Calculations on paramontroseite VO2 in Pnma (+2% biaxial strain in the (001) plane) with PBEsol yield a wavenumber of the lowest-lying optical phonon at the Brillouin zone centre (negative if imaginary) of -58.47 cm^-1.
With HSE06, we obtain for MoSbF6 in R-3, no. 148 (remark: doubtful: it relaxed to a cell whose proportions differ from the given one's by over 8%) an enthalpy of formation of -2.4 eV/atom.
With PBEsol, we obtain for AgZn5 in P-62m a V/N of 14 Å3/atom.
Calculations on rock-salt ScN in Fm-3m (+1.5% uniaxial strain along [111]) with PBEsol (remark: without LO-TO splitting) yield a top zone-centre optical mode of 300 cm^-1. When ScN (Fm-3m) is measured, the highest zone-centre phonon is 340.7 cm⁻¹ (film, spectroscopic ellipsometry).